Calculated properties

Compound	Space group	Case	Functional	Remark	Atomic volume [Å^3/atom]	expt.
InSeCl<sub>7</sub>	No. 1	at 3 GPa	r2SCAN+D3(BJ)	-	24.2	-
V2Pd2GeSi	Pmc21	-	r²SCAN	-	14.5	-
C<sub>5</sub>H<sub>4</sub>N<sub>2</sub>O<sub>3</sub>Se<sub>2</sub>	No. 2	-	HSE06+D3	-	12.1	-
Ta<sub>2</sub>Co<sub>3</sub>NiSi<sub>4</sub>	No. 21	-	SevenNet-l3i5 (machine-learned potential)	-	12.8	-
ScTaPt<sub>4</sub>Ga<sub>2</sub>	No. 187	-	HSE06	-	16.6	-
Ti<sub>3</sub>VMo<sub>4</sub>Pd<sub>4</sub>	No. 38	-	r²SCAN	-	15.2	-
Si	No. 96	-	AM05	-	17.7	Si (Fd-3m): volume = 20.02 Å³/atom (diffraction)
AuNiSn	P-62m	+0.8% biaxial strain in the (11-20) plane	PET-OMAD-S (machine-learned potential)	-	16.5	-
ZnAl<sub>2</sub>O<sub>4</sub> spinel	No. 227	-	rigid-ion Morse (force field)	-	9.3	volume = 9.44 Å³/atom (diffraction)
Pb<sub>3</sub>Nb<sub>2</sub>SnO<sub>9</sub>	No. 164	-	MACE-MPA-0 (machine-learned potential)	-	14.2	-
ordered Hg<sub>0.2</sub>Zn<sub>0.8</sub>S<sub>0.4</sub>Se<sub>0.6</sub>	No. 160	-	r²SCAN	-	22.7	-
ordered Mg<sub>0.25</sub>Hg<sub>0.5</sub>Zn<sub>0.25</sub>Te	No. 25	uniaxial [001] strain of -2%	PBEsol	-	32.4	-
Sc<sub>3</sub>SnO	No. 221	-	SevenNet-l3i5 (machine-learned potential)	-	17.1	-
cubic antiperovskite Ba<sub>3</sub>SnO	-	-	r²SCAN	-	32.6	volume = 32.34 Å³/atom (diffraction)
Sr<sub>2</sub>TaO<sub>4</sub>	No. 139	uniaxial [100] strain of -1.5%	r²SCAN	-	14.5	-
Ti<sub>2</sub>Te	No. 194	-	BLYP	-	21.5	-
Nb<sub>5</sub>Mo<sub>4</sub>	No. 164	-	WC	-	16.6	-
BeCd<sub>3</sub>S<sub>4</sub>	No. 121	-	HSE06	-	22.1	-
CaTaO<sub>3</sub>	No. 140	-	PBEsol	-	12.3	-
LuBiO4	P21/c	-	MACE-MPA-0 (machine-learned potential)	-	13.6	-
YBiO<sub>4</sub>	No. 141	biaxially strained by -0.8% in the (001) plane	r²SCAN	-	15.4	-
ZrTiV3Fe	R3m	-	HSE06	-	14.7	-
Pb<sub>3</sub>CdSnTe<sub>5</sub>	No. 166	R3m chemical order, 14% hetero-pairs	PBEsol	-	31.6	-
TaAl	No. 123	-	PBEsol	-	16.4	-
WNi8	I4/mmm	+1.2% uniaxial strain along [100]	HSE06	-	11.0	-
Al<sub>8</sub>C<sub>2</sub>S<sub>7</sub>O	No. 8	biaxially strained by -0.75% in the (010) plane	r²SCAN	-	18.4	-
ordered Mg<sub>0.25</sub>Cd<sub>0.75</sub>S<sub>0.75</sub>Se<sub>0.25</sub>	No. 47	biaxially strained by -0.75% in the (100) plane	PET-MAD-S 1.6 (machine-learned potential)	-	20.1	-
AgSe	No. 87	-	r²SCAN	doubtful	24.8	-
V<sub>10</sub>NbW	No. 12	Immm ordered phase	PET-MAD-S 1.6 (machine-learned potential)	-	14.2	-
Ba2MnTeO6	P4/mmm	-	r2SCAN+rVV10	-	13.7	Ba2MnTeO6 (Fm-3m): volume = 13.91 Å³/atom (diffraction)
Sn5Se6	R-3m	-	rev-vdW-DF2	-	26.9	-
Ti<sub>5</sub>GeSi<sub>2</sub>	No. 140	-	r²SCAN	-	15.5	-